Calculated properties

hexagonal ordered Zr0.5Ti0.5N in P-6m2, -0.75% biaxial strain in the (0001) plane by r²SCAN → mean atomic volume 10.7 Å³/atom
tetragonal SnGe2Se3 in I4/mmm by GGA-PBEsol → a 4.036 Å, c 17.11 Å, volumetric mass density 5.968 g/cm^3, average nearest-neighbor distance ⟨dNN⟩ 2.747 Å
Ta3Ge5 in P4/mmm by MS2 → density of electronic states g(E) within roughly 0.2 eV on either side of the Fermi level 0.773 states/eV per atom
body-centered cubic molybdenum, at 12 GPa by spline MEAM (force field) → mean atomic volume 15.2 Å³/atom [experiment: Mo (Im-3m) at ambient pressure: volume = 15.59 Å³/atom (diffraction)]
cubic Hf4Ni7Ge6 in Im-3m, +4.5% biaxial strain in the (001) plane, other dimensions held by GGA-PBEsol → calculated band gap 0.00 eV
monoclinic W3GeSi5 in Cm, +3% uniaxial strain along [010] by GGA-PBEsol (remark: doubtful) → density of electronic states g(E) within roughly 0.2 eV on either side of the Fermi level 0.104 states/eV per atom
monoclinic LiAuI4 in P21/c, +1.5% biaxial strain in the (001) plane by PET-OMAD-S+D3(BJ) (machine-learned potential) → mean atomic volume 29.7 Å³/atom [experiment: unstrained LiAuI4 (P21/c): volume = 33.09 Å³/atom (diffraction)]
orthorhombic Pb3HfNb2O9 in Cmmm by GGA-PBEsol → density of electronic states g(E) within roughly 0.4 eV on either side of the Fermi level 0.301 states/eV per atom
GeVCSn in R3m, at 2 GPa by rev-vdW-DF2 → calculated band gap 0.00 eV
monoclinic ZrMoO5 in Pm, +1% biaxial strain in the (010) plane, other dimensions held by CHGNet 0.3.0+D3(BJ) (machine-learned potential) → strain energy 2.275 meV/atom, mean in-plane stress (negative in compression) 2.470 GPa
TiF in P63/mmc, at 10 GPa by DFT-LDA → density of electronic states g(E) within roughly 0.2 eV on either side of the Fermi level 1.008 states/eV per atom
orthorhombic CuHgMnO4 in Cmcm by PBE+U → a 5.903 Å, length of lattice vector b 9.434 Å, c 6.891 Å
rock-salt aluminum nitride by MACE-MPA-0 (machine-learned potential) → aggregate compressional wave velocity VP 11.52 km/s, transverse elastic wave velocity in the polycrystal 7.357 km/s, θD from the mean sound velocity 1190 K [experiment: AlN (P63mc): longitudinal speed of sound = 11 km/s; AlN (wurtzite, P63mc): transverse speed of sound = 6333 m/s, Debye temperature = 1150 K]
half-Heusler YPdSb by GGA-PBEsol → mean atomic volume 23.0 Å³/atom
BaSrTi2O6 in Cm by r²SCAN → calculated minimum direct energy gap 2.696 eV [experiment: BaSrTi2O6 (alloy, Pm-3m): smallest direct gap = 3.96 eV (film, optical transmittance)]
cubic Ba2BiTaS6 in Fm-3m, at 4 GPa by PET-OMat-S (machine-learned potential) → mean atomic volume 25.6 Å³/atom
tetragonal IrCoAl2 in P4/mmm by DFT-LDA → E_f -0.86 eV atom⁻¹
trigonal YGaN2 in P3m1, at 3 GPa by MACE-MPA-0 (machine-learned potential) → mean atomic volume 14.9 Å³/atom
hexagonal gadolinium(III) oxide, +1.6% uniaxial strain along [0001] by rigid-ion Morse (force field) → strain energy 0.816 meV/atom, axial stress under uniaxial loading (tensile positive) 1.089 GPa
beta-SnSe in Cmcm, +2% biaxial strain in the (010) plane by rev-vdW-DF2 → strain energy 7.651 meV/atom, mean in-plane stress (negative in compression) 2.218 GPa
diamond cubic silicon in Fd-3m by r2SCAN+rVV10 → bulk elastic modulus 99 GPa [experiment: bulk modulus = 102 GPa (diamond structure, single crystal)]
CoNi3SiPb3 in Pm by MACE-MPA-0 (machine-learned potential) (remark: doubtful: it relaxed to a cell whose proportions differ from the given one's by over 8%) → E_f 0.07 eV atom⁻¹
SbB3N4 in P-6m2, on the lattice of AlB3N4 by rev-vdW-DF2 (remark: doubtful) → density of electronic states g(E) within roughly 0.2 eV on either side of the Fermi level 0.136 states/eV per atom
tetragonal TaRu2Al in P4/mmm, +3.6% shear strain between [100] and [001] by vdW-DF-C09 → density of electronic states g(E) within roughly 0.2 eV on either side of the Fermi level 0.236 states/eV per atom, avg. Fermi velocity vF 4.572 10⁵ m/s, strain energy 6.892 meV/atom, shear stress component 4.214 GPa
lepidocrocite (HFeO2) in Cmcm, at 10 GPa by DFT-LDA (remark: not the ground state) → density of electronic states g(E) within roughly 0.2 eV on either side of the Fermi level 0.672 states/eV per atom, spin polarisation of the electronic states near the Fermi level -31.15 %, largest on-site spin moment 3.728 Bohr magnetons [experiment: HFeO2 (α (goethite), Pnma) at ambient pressure: ordered moment = 4 μB (for Fe)]
tetragonal MoGeSi in I4mm, +1.2% biaxial strain in the (110) plane by GGA-PBEsol → calculated band gap 0.00 eV
orthorhombic CaMgAsI in Pmm2 by GGA-PBE (remark: without LO-TO splitting) → maximum zone-center phonon frequency (no LO-TO splitting) 325 cm^-1
K2CuAs in Cmcm, at 3 GPa by GGA-PBE → maximum first-shell bond length around copper 2.335 Å, volumetric change -10.63 %
β-tridymite silicon dioxide, +4.5% shear strain between [1-100] and [11-20] by BKS (force field) → strain energy 5.474 meV/atom, shear stress component 2.308 GPa
orthorhombic CdHg2Zn2Te5 in Imm2, +0.75% uniaxial strain along [100] by GGA-PBEsol → lowest zone-center optical phonon frequency (negative if imaginary) 18.62 cm^-1
tetragonal Pt2NiCu9 in P4/mmm, -2% biaxial strain in the (110) plane by DFT-LDA → mean atomic volume 11.4 Å³/atom
trigonal ordered Mg0.5Zn0.5O in P3m1, +3% biaxial strain in the (0001) plane by DFT-LDA → lowest zone-center optical phonon frequency (negative if imaginary) 150.2 cm^-1, mean electronic dielectric constant ε∞ 3.844, mean long-wavelength refractive index 1.960